Calculated properties

Compound & Space group & System & Functional & Remark & Theoretical smallest direct gap [eV] & expt. \\
\hline
InGaSe2 & - & sheet, +0.8% uniaxial strain along a shortest lattice vector & HSE03 & - & 2.060 & - \\
As$_{2}$B$_{4}$GaN$_{3}$ & Cm & - & rev-vdW-DF2 & - & 1.366 & - \\
RuSi & P2$_{1}$3 & on the lattice of FeSi & DFT-r2SCAN & - & 0.334 & - \\
SiGe & R-3m & +0.5% biaxial strain in the (0001) plane & DFT-PBEsol & - & 0.785 & - \\
AlLaO$_{6}$Sc$_{2}$ & R3 & - & HSE03 & - & 5.666 & - \\
W3MoSe8 & Pmm2 & - & GFN1-xTB (tight binding) & - & 1.413 & - \\
AlGa$_{2}$In$_{3}$Se$_{6}$ & - & 2D sheet, +4.8% biaxial strain in its plane & HSE06@PBE & - & 1.753 & - \\
orthorhombic Br$_{3}$CsPb & - & - & DFT-r2SCAN & - & 3.394 & - \\
Mo$_{2}$SSe$_{7}$W$_{2}$ & Pm & +1.5% biaxial strain in the (001) plane & r²SCAN+rVV10 & - & 1.363 & - \\
CdZn3O4 & P3m1 & +4.5% uniaxial strain along [0001], other dimensions held & HSE06@PBE & - & 1.596 & CdZn3O4 (alloy, P63mc): band gap = 2.46 eV (film, near-band-edge luminescence) \\
wurtzite MgO & P63mc & +3% biaxial strain in the (11-20) plane & DFT-HSE06 & - & 5.000 & unstrained MgO (Fm-3m): band gap = 7.8 eV (direct) \\
Cd2SSe & P-4m2 & +4.5% biaxial strain in the (001) plane & PBE0@PBE & - & 2.133 & - \\
CdZn3S2Te2 & Cmm2 & +2% biaxial strain in the (010) plane & HSE06@PBE & - & 1.517 & - \\
AgF$_{3}$In$_{2}$ & P$\bar{3}$m1 & - & DFT-r2SCAN & - & 1.402 & - \\
SSe$_{3}$Zr$_{2}$ & - & 2D sheet & DFT-PBE & - & 0.605 & - \\
paraelectric PS$_{3}$Sn & - & +1.5% biaxial strain in the (001) plane & PBE0@PBE & - & 3.348 & - \\
diamond-cubic Ge & - & - & PBEsol0 & - & 0.722 & - \\
BKLi$_{2}$N$_{2}$ & I4/mmm & +0.5% biaxial strain in the (110) plane & HSE06@PBE & - & 5.290 & - \\
bridgmanite (MgO$_{3}$Si) & Pnma & - & HSE06@PBE & - & 7.917 & MgO3Si (enstatite, Pbca): band gap = 8.8 eV (300 K, normal-incidence specular reflectance) \\
BiGa$_{2}$LaO$_{6}$ & P4/mmm & - & HSE06@PBE & - & 4.184 & - \\
InS & Pnnm & - & HSE06+D3(BJ) & doubtful: the result may owe much to the strain of another method's geometry & 2.566 & smallest direct gap = 2.58 eV (orthorhombic, single crystal, 10 K, optical absorption) \\
O$_{10}$TiZr$_{4}$ & Immm & - & PBE0+D3(BJ)-ATM & - & 4.226 & - \\
AlInSb$_{2}$ & P$\bar{4}$m2 & - & revPBE+D3(BJ) & - & 0.689 & - \\
SnSiO4 & Cmmm & - & PBE0 & - & 4.726 & - \\